Q: What does HSE06 give for cubic CoRu7 [Fm-3m, no. 225]?
A: The electronic density of states near the Fermi level (within about 0.2 eV) is 0.785 states/eV per atom, the shear modulus (VRH average) is 225.6 GPa, the polycrystalline Young's modulus (Hill) is 555.8 GPa, the elastic stiffness coefficient c11 is 574.5 GPa, the elastic stiffness coefficient c12 is 231.2 GPa and the elastic stiffness coefficient c44 is 270.8 GPa.

Q: What does r2SCAN+SOC give for Hf2CuGa [Amm2] (remark: doubtful: it includes the strain energy of another functional's geometry)?
A: The E_f is -0.35 eV per atom.

Q: What does r2SCAN give for eta-AuSn4 [Ccce] (-1.6% uniaxial strain along [001])?
A: The V/N is 25.4 Å^3/atom.
Experimentally, unstrained AuSn4 (Aea2) has a volume of 24.84 Å³/atom (diffraction).

Q: What does r2SCAN give for Bi2Te2Se [Immm]?
A: The E_f is -0.24 eV per atom.
Measurements on Bi2Te2Se (R-3m) find a formation enthalpy of -112 kJ/mol.

Q: What does PBEsol give for orthorhombic MgCd3SeS3 [Amm2, no. 38]?
A: The bulk elastic modulus is 58 GPa.

Task: estimate the PBEsol result for tetragonal Fr2SbIBr4 [I4mm, no. 107] (remark: without LO-TO splitting).
Answer: top zone-centre optical mode 194 cm-1

Task: estimate the PBEsol result for trigonal Mg3AgCu2 [P-3m1, no. 164] (remark: without LO-TO splitting).
Answer: top zone-centre optical mode 279 cm-1

Q: What does rSCAN give for cubic AuCu [Pm-3m, no. 221]?
A: The electronic density of states near the Fermi level (within about 0.2 eV) is 0.275 states/eV per atom and the average band velocity magnitude at EF is 13.04 10⁵ m/s.

Q: What does r2SCAN give for hexagonal CoPd5 [P-62m, no. 189] (remark: doubtful: the run may have ended in a false, metastable or unconverged electronic or spin state)?
A: The lowest zone-centre optic mode frequency (negative when imaginary) is -180.7 cm-1.

Q: What does HSE06 give for GaAlPAs [R3m] (-2% uniaxial strain along [0001]) (remark: without LO-TO splitting)?
A: The top zone-centre optical mode is 446 cm-1.

Task: estimate the PET-OMat-S (machine-learned potential) result for rhombohedral ScZnAlO4 [R3m, no. 160] (uniaxially strained by -3.6% along [0001], zero transverse strain).
Answer: E_strain 13.45 meV/atom and longitudinal stress in uniaxial tension (+) or compression (−) -11.00 GPa

Q: What does AK13 give for rhombohedral PbB2GeO6 [R-3, no. 148]?
A: The ε∞ (isotropic average) is 3.503, the isotropically averaged refractive index n(λ → ∞) is 1.871 and the optical birefringence (extraordinary minus ordinary) is -0.082.

Q: What does TASK give for NaIBr2 [R-3m]?
A: The CBM effective mass is 0.62 mₑ.

Task: estimate the MACE-MPA-0 (machine-learned potential) result for orthorhombic RuRh5 [Cmmm, no. 65].
Answer: lowest zone-centre optic mode frequency (negative when imaginary) 143.2 cm-1

Q: What does PBEsol give for cubic antiperovskite Na3SeH?
A: The V/N is 18.1 Å^3/atom.

Task: estimate the r2SCAN result for triclinic AgGaCl3Br [P1, no. 1] (uniaxially strained by +2% along [100], zero transverse strain).
Answer: calculated band gap 3.63 eV